First-principles data

Zn2SnAs2Te in P3m1, trigonal was studied in r²SCAN+rVV10, where its calculated band gap equals 0.00 eV.
Within DFT-r2SCAN, Ge2WO5 in Cc, monoclinic is found to have a formation energy of -1.76 eV/atom.
Within DFT-r2SCAN, ZrTiCrMn3 in P63mc is found to have a volume of 15.4 Å³/atom.
Within r²SCANh, Sr5Nb4O15 in P-3c1, trigonal is found to have a volume of 13.2 Å³/atom. In the lab, Sr5Nb4O15 (P-3c1) shows a volume of 13.30 Å³/atom (293 K, diffraction).